DFT results

r2SCAN predicts that Ag8Al (No. 139) (remark: without LO-TO splitting) has an ω_max(Γ) of 194 cm-1.
r2SCAN gives Sn4PbTe5 (I4) a heat of formation of -0.31 eV per atom.
PBEsol gives LaNdPt6Rh4 (No. 71) a heat of formation of -0.55 eV per atom.
BEEF-vdW gives HgNbRh2 (No. 139) (+2% equibiaxial strain in (001)) a calculated electronic band gap of 0.00 eV.
r2SCAN predicts that HfNiSi3Ti (No. 38) has a lattice parameter along the a axis of 3.587 Å, a cell length b of 3.719 Å, a c-axis length of 13.35 Å, a density of 6.889 g/cm3 and an average distance from each atom to its closest neighbor of 2.515 Å.
LDA predicts that ZrTe2 (R-3m) has a density of states within about 0.2 eV of the Fermi energy of 0.319 states/eV per atom.
r2SCAN gives LaYCo (Immm) (+1.6% uniaxial strain along [100], other dimensions held) (remark: without LO-TO splitting) an ω_max(Γ) of 178 cm-1.
HSE06 predicts that CdSnSr (No. 186) has a V/N of 29.3 A^3/atom.
LDA+SOC predicts that AgSiZr (No. 187) has a calculated electronic band gap of 0.00 eV.
PBEsol predicts that MgPtPd2 (P4/mmm) (-1% biaxial strain in the (001) plane) (remark: without LO-TO splitting) has an ω_max(Γ) of 279 cm-1.
r2SCAN+rVV10 gives Pb4SSnTe4 (No. 166) (+1% equibiaxial strain in (10-10)) a strain energy of 1.522 meV per atom and an average in-plane stress (σ_xx + σ_yy)/2 (tensile > 0) of 0.751 GPa.
BEEF-vdW predicts that Cu2CdPbSTe3 (Cm) has a V/N of 30.4 A^3/atom.
r2SCAN predicts that F3Li2Na (No. 71) has a V/N of 9.8 A^3/atom.
r2SCAN gives Cd5Se2Te4Zn (No. 156) a V/N of 31.9 A^3/atom.
PET-OMat-S (machine-learned potential) gives HfMo2P4Ta (No. 38) a heat of formation of -0.81 eV per atom.
r2SCAN gives rhombohedral aluminium carbide (No. 166) (+2% equibiaxial strain in (10-10)) (remark: without LO-TO splitting) an ω_max(Γ) of 835 cm-1. When unstrained Al4C3 (R-3m) is measured, the highest zone-centre phonon is 864.4 cm⁻¹ (powder, Raman).
r2SCAN+rVV10 gives Ge2S3Se (No. 6) a heat of formation of -0.30 eV per atom.
PET-OMAD-S (machine-learned potential) gives As4Cd2GeSi (No. 82) a heat of formation of -0.08 eV per atom.
r2SCAN predicts that P2Ru3 (No. 164) (remark: without LO-TO splitting) has an ω_max(Γ) of 415 cm-1.
PBEsol+DMFT gives CoGaHgNi (No. 47) a maximum dynamically screened moment of a d shell in the paramagnetic state of 0.354 Bohr magnetons, a maximum instantaneous local moment of a d shell of 1.435 Bohr magnetons and a mass enhancement m*/m of 1.615.
LDA gives AgF6KZr (No. 149) (pressure: 5 GPa) a V/N of 14.6 A^3/atom.
PBEsol predicts that Ge3PdSr (No. 42) has a V/N of 20.2 A^3/atom.
optB86b-vdW predicts that FeMn4 (No. 87) (pressure: 4 GPa) has a calculated electronic band gap of 0.00 eV.
PET-OMAD-S (machine-learned potential) gives C3GePb3Sn (No. 160) a lowest zone-centre optic mode frequency (negative when imaginary) of 16.86 cm-1.
MACE-MPA-0 (machine-learned potential) predicts that AuCaGa6 (No. 123) (remark: without LO-TO splitting) has an ω_max(Γ) of 219 cm-1.
PET-OMat-S (machine-learned potential) gives Al3As2GaSb2 (No. 156) (shear strain of +2.25% between the [0001] and [11-20] directions) a lowest zone-centre optic mode frequency (negative when imaginary) of 40.85 cm-1.
PET-OMAD-S (machine-learned potential) predicts that galena (lead sulphide) (No. 225) (+2% biaxial (111) strain at constant perpendicular cell length) has a strain energy of 7.180 meV per atom and an average in-plane stress (σ_xx + σ_yy)/2 (tensile > 0) of 2.149 GPa.
PBEsol gives metallic rhodium (No. 194) (-1% equibiaxial strain in (0001)) a V/N of 13.3 A^3/atom. Experimentally, unstrained Rh (Fm-3m) has a volume of 13.75 Å³/atom (diffraction).
r2SCAN+rVV10 gives Hf2SSe5Zr (No. 156) (-1.5% strain along [11-20], no Poisson relaxation) (remark: without LO-TO splitting) an ω_max(Γ) of 325 cm-1.
r2SCAN gives Ba2Rh (No. 186) a density of states within about 0.2 eV of the Fermi energy of 0.665 states/eV per atom, an orientationally averaged unscreened plasma frequency of 2.546 eV, an intraband plasma energy for polarisation parallel to the basal plane of 2.241 eV, an intraband plasma frequency ω_p (E ∥ c) of 3.065 eV, a ρ_0λ averaged over transport directions of 31.00 10⁻¹⁶ Ω m² and an in-plane ρλ product of 41.83 10⁻¹⁶ Ω m².
PET-OMAD-S (machine-learned potential) gives GaMg2Pd3 (No. 164) a lowest zone-centre optic mode frequency (negative when imaginary) of 92.17 cm-1.
HSEsol predicts that BGaIrNi2 (No. 123) has a lowest zone-centre optic mode frequency (negative when imaginary) of 78.36 cm-1.